Simulation summary

Calculations on Ta5Ni6Sn6 (space group Cm, #8) with DFT (PBEsol) yield a mean atomic volume of 18.1 Å³ per atom.

Calculations on Li3Ba4SiP2 (space group R3m, #160) with DFT (r2SCAN) yield a mean atomic volume of 32.1 Å³ per atom.

With DFT (r2SCAN), we obtain for Ca26HgS27 (space group Fm-3m, #225) a mean atomic volume of 23.0 Å³ per atom.

With DFT (r2SCAN), we obtain for Zn3S2F2 (space group I-4m2, #119) a mean atomic volume of 16.8 Å³ per atom.

With DFT (r2SCAN), we obtain for Cs2Zn3S4 (space group Ibam) a mean atomic volume of 25.8 Å³ per atom.

With r²SCAN+rVV10, we obtain for Ga2Al3Ge3Te4 (space group Pmn21, #31) a mean atomic volume of 27.8 Å³ per atom.

With r²SCAN+rVV10, we obtain for KLuS2 (potassium lutetium sulfide) (space group R-3m, #166) a mean atomic volume of 24.4 Å³ per atom. Experimentally, KLuS2 (R-3m) has a volume of 24.61 Å³/atom (301 K, diffraction).

With DFT (r2SCAN), we obtain for Gd5Pt2Sb (space group I4/mcm) a mean atomic volume of 26.6 Å³ per atom.

With r²SCAN+rVV10, we obtain for YGaBr (space group P-3m1) a mean atomic volume of 25.7 Å³ per atom.

Calculations on Nb2HSe4 (space group Pmma, #51) with DFT (r2SCAN) yield a mean atomic volume of 20.3 Å³ per atom.

With DFT (r2SCAN), we obtain for Zr4Cu7Al4 (space group P-43m, #215) a mean atomic volume of 15.5 Å³ per atom.

Calculations on B4O5S (space group P21/m) with r²SCAN+rVV10 yield a mean atomic volume of 12.2 Å³ per atom.